DFT results

As measured, Pb4(BO3)2(SO4) (P21/c) has a volume of 14.55 Å³/atom (294 K, diffraction).
Q: What does revPBE give for Pb4(BO3)2(SO4) (space group P21/c)?
A: The volume is 16.5 Å³ per atom.

When Fe2SiO4 (Pnma) is measured, the volume is 10.94 Å³/atom (153 K, diffraction).
Q: What does DFT-r2SCAN give for Fe2SiO4 (space group Pnma)?
A: The volume is 10.8 Å³ per atom.

In the lab, TmPO4 (I41/amd) shows a volume of 11.62 Å³/atom (diffraction).
Task: estimate the vdW-DF3-opt2 result for TmPO4 (space group I41/amd).
Answer: volume 11.6 Å³ per atom

Q: What does DFT-HSE06 give for intermetallic LaRh (space group #63)?
A: The volume is 23.3 Å³ per atom.

Experiment gives P4S3 (Pnma) a volume of 24.29 Å³/atom (diffraction).
Task: estimate the r²SCANh result for α-phosphorus sesquisulfide.
Answer: volume 27.1 Å³ per atom

When CuHg(SeO3)2 (P21/c) is measured, the volume is 14.51 Å³/atom (293 K, diffraction).
Task: estimate the BLYP result for CuHg(SeO3)2 (space group P21/c) (remark: it relaxed far from the starting structure).
Answer: volume 44.4 Å³ per atom

When BiCu3S3 (P212121) is measured, the volume is 19.26 Å³/atom (diffraction).
Q: What does r²SCAN+D3 give for wittichenite BiCu<sub>3</sub>S<sub>3</sub>?
A: The volume is 18.4 Å³ per atom.

In the lab, EuSe (Fm-3m) shows a volume of 29.66 Å³/atom (diffraction).
Task: estimate the B3LYP result for rocksalt europium(II) selenide.
Answer: volume 31.2 Å³ per atom

Experiment gives Pb2MnO4 (P-421c) a volume of 14.98 Å³/atom (diffraction).
Task: estimate the optB86b-vdW result for Pb2MnO4 (space group P-421c).
Answer: volume 15.1 Å³ per atom

As measured, SnNb2O6 (C2/c) has a volume of 12.87 Å³/atom (diffraction).
Task: estimate the HSE06+D3 result for tin niobate (space group #15).
Answer: volume 12.6 Å³ per atom

Q: What does DFT-PBE give for the barium zirconium sulfide Ba<sub>2</sub>ZrS<sub>4</sub> (space group #139)?
A: The volume is 28.1 Å³ per atom.

In experiments on ZnAs2 (P21/c), the volume is 23.29 Å³/atom (diffraction).
Q: What does BEEF-vdW give for monoclinic zinc diarsenide?
A: The volume is 24.8 Å³ per atom.